Computed values

According to HSE06 hybrid DFT, AgNaSe [No. 67] has a computed minimum vertical band gap of 3.358 eV.
According to HSE06 hybrid DFT, LiNa₂PSe₄ [No. 82] has a unit-cell edge length a of 7.141 Å, a c lattice constant of 7.830 Å, a density ρ of 3.325 g/cm3 and a mean NN distance of 2.463 Å.
At the HSE06 hybrid DFT level, Sr4As2ClBr [P-1] (at 3 GPa) shows a computed minimum vertical band gap of 1.034 eV and an orientationally averaged effective hole mass (harmonic average) of 0.349 mₑ.
According to PET-OMat-S (machine-learned potential), SnTlCaNa [No. 216] has a Hill-averaged shear modulus GH of 17.02 GPa, a polycrystalline Young's modulus (Hill) of 42.43 GPa, an elastic constant C11 of 47.11 GPa, an elastic constant C12 of 18.24 GPa, an elastic constant C44 of 19.01 GPa and a Hill-averaged Poisson ratio of 0.246.
At the rigid-ion Morse (force field) level, Ti₃SrBa₂O₉ [No. 38] (remark: doubtful) shows a wavenumber of the lowest-lying optical phonon at the Brillouin zone centre (negative if imaginary) of 91.36 cm⁻¹.
According to r2SCAN meta-GGA, ZrTi3Ge2 [Fmm2] (+2.4% uniaxial strain along [100]) has a maximum distance from Ge to its first-shell neighbors of 2.765 Å and a mean transverse strain ε_trans of -0.600 %.
At the r²SCAN+rVV10 level, NiTaB [No. 63] (under 4 GPa pressure) shows an average volume per atom of 10.7 A^3/atom.
At the PBEsol+DMFT level, Sn₃Fe₃Co₂ [No. 47] shows a largest local d moment surviving at long times in the paramagnet of 2.501 μB and a max. d-shell μ_inst of 2.708 μB.
According to DFT (PBEsol), HfLa₂MgO₆ [No. 146] has a ΔHf of -3.46 eV/atom.
According to r2SCAN meta-GGA, Zn2GaBiO6 [R3] has an average volume per atom of 11.1 A^3/atom.
At the DFT (PBEsol) level, Sc2NiInO6 [R3] shows a mean density of states in a window of roughly ±0.2 eV centred on EF of 0.355 states/eV per atom, a spin polarization around the Fermi energy of 99.96 % and a maximum site-projected spin moment of 0.733 μB.
When unstrained HfO2 (monoclinic, P21/c) is measured, the smallest direct gap is 5.61 eV (powder, 300 K, diffuse reflectance). At the HSE06 hybrid DFT level, OI-HfO₂ (under uniaxial strain of +1% in the [100] direction) shows a computed minimum vertical band gap of 6.098 eV.